- Ag1 Dy3 Ge1 S7 (space group P6_3, No. 173): DFT-r2SCAN mean atomic volume 20.8 Å3/atom
- Ni2 P2 Y1 (space group I4/mmm, No. 139): DFT-PBEsol lowest principal resistivity ρ_min at 300 K (phonon scattering only) 12.32 μΩ cm, ρ_max/ρ_min over crystal directions 1.52, Ziman resistivity ρe-ph at T = 77 K 1.94 μΩ cm, temperature coefficient of the phonon-limited resistivity at 300 K 0.39 % per K, Drude scattering time τ at 300 K 17.2 fs, plasma frequency (PBEsol) 4.22 eV
- Ba1 Hg1 Sn1 (space group P6_3/mmc, No. 194): DFT-r2SCAN compression modulus 36 GPa
- Ge1 Hf2 (space group I4/mcm, No. 140): DFT-r2SCAN density ρ 12.39 g/cc, D(EF) 0.37 per eV per atom
- LiBe2GaS4 (space group I-42m): r2SCAN, of the electrons alone refractive index n 2.212, birefringence Δn 0.047
- Hg2 In2 Sr1 (space group I4/mmm, No. 139): anisotropic Eliashberg theory in r2SCAN Tc (anisotropic Eliashberg, r2SCAN) 1.0 K
- La4 Pt3 (space group I-43d, No. 220): DFT-PBEsol E_form -0.95 eV per atom
- Ga3 Y5 (space group P6_3/mcm, No. 193): DFT-r2SCAN E_form -0.58 eV per atom
- RbAsSe2 (space group Pbcm): r2SCAN+rVV10 total magnetic moment per atom 0.00 μB/atom
- Ac1 Au1 Se2 (space group R-3m, No. 166): DFT-r2SCAN mean atomic volume 26.8 Å3/atom
- Cd1 Na2 Sb2 Sr1 (space group Pmc2_1, No. 26): DFT-HSE06 computed Eg (direct) 0.81 eV
- Ba2 O6 Pa1 Sb1 (space group R3, No. 146): DFT-r2SCAN E_form -2.92 eV per atom
- Li1 Mg1 Pt2 (space group Fm-3m, No. 225): DFT-r2SCAN ρ(300 K) 3.4 μΩ cm
- N1 Nd1 O1 Sr1 (space group P4/mmm, No. 123): DFT-r2SCAN (remark: 4f levels left out) computed band-gap energy 0.58 eV
- Sc3MgO (space group Pm-3m): DFT-r2SCAN density ρ 3.24 g/cc, decomposition energy ΔEd (compound minus competing phases) -23 meV/atom, E_coh 4.65 eV per atom, D(EF) 0.52 per eV per atom
- NaMnBi (space group P4/nmm): r2SCAN+rVV10, averaged at 300 K avg. mh* 0.47 m_0
- Li4TaB4 (space group P-3m1): DFT-r2SCAN mean atomic volume 12.9 Å3/atom
- high-temperature clinoenstatite (MgSiO3) (space group C2/c, No. 15): DFT-r2SCAN total magnetic moment per atom 0.00 μB/atom
- Li1 Sb3 Zr5 (space group P6_3/mcm, No. 193): DFT-r2SCAN density ρ 7.28 g/cc, decomposition energy ΔEd (compound minus competing phases) 96 meV/atom, E_coh 4.85 eV per atom, D(EF) 0.62 per eV per atom
- Y3Th2Si3 (space group P63/mcm): DFT-r2SCAN total magnetic moment per atom 0.00 μB/atom
- Be1 F4 Sn1 (space group P2_1/m, No. 11): DFT-r2SCAN (remark: without LO-TO splitting) top zone-centre optical mode 817 1/cm
- Ac1 Ga1 O1 (space group Cmcm, No. 63): DFT-r2SCAN density ρ 7.35 g/cc, decomposition energy ΔEd (compound minus competing phases) 52 meV/atom, E_coh 5.30 eV per atom, D(EF) 0.24 per eV per atom
- YbNiAl4 (space group Cmcm): DFT-r2SCAN phonon-limited resistivity at 300 K along the most conductive direction (r2SCAN) 6.36 μΩ cm, ratio of the largest to the smallest principal resistivity calculated with r2SCAN 3.65, Ziman resistivity ρe-ph at T = 77 K 1.40 μΩ cm, temperature coefficient of the phonon-limited resistivity at 300 K in r2SCAN 0.38 % per K, Drude momentum relaxation time at T = 300 K calculated with r²SCAN 31.5 fs, ħω_p (r²SCAN) 3.79 eV
- Ag3 I3 Pb1 S1 (space group R3m, No. 160): DFT-r2SCAN density ρ 6.15 g/cc, decomposition energy ΔEd (compound minus competing phases) 50 meV/atom, E_coh 2.62 eV per atom
- Bi2 Ga4 O9 (space group Pbam, No. 55): DFT-r2SCAN computed band-gap energy 3.43 eV [experimental value: band gap 2.75 eV (powder)]
- Be2 F6 Sn1 (space group C2, No. 5): DFT-HSE06 computed Eg (direct) 6.05 eV
- Cd2 Ni1 (space group I4/mcm, No. 140): a learned potential, which relaxed it where DFT didn't MLFF-relaxed volume 17.39 Å3/atom, ΔEf (MLIP-only relaxation) -0.030 eV per atom, energy relative to competing phases after MLIP-only relaxation 22 meV/atom
- Hg2AuSbF6 (space group P-31m): r2SCAN+rVV10 density ρ 9.03 g/cc, decomposition energy ΔEd (compound minus competing phases) 42 meV/atom, E_coh 3.14 eV per atom, D(EF) 0.07 per eV per atom
- As1 Ga2 H3 P2 Se1 Zn1 (space group Cmc2_1, No. 36): DFT-HSE06 computed band-gap energy 2.44 eV
- BaSrTi2O6 (space group P63/mmc): DFT-r2SCAN E_form -3.35 eV per atom
- C1 Cl1 F5 (space group Pm, No. 6): rev-vdW-DF2 density ρ 1.90 g/cc, decomposition energy ΔEd (compound minus competing phases) 54 meV/atom
- Na2 O3 Pb2 (space group C2, No. 5): DFT-r2SCAN mean atomic volume 18.2 Å3/atom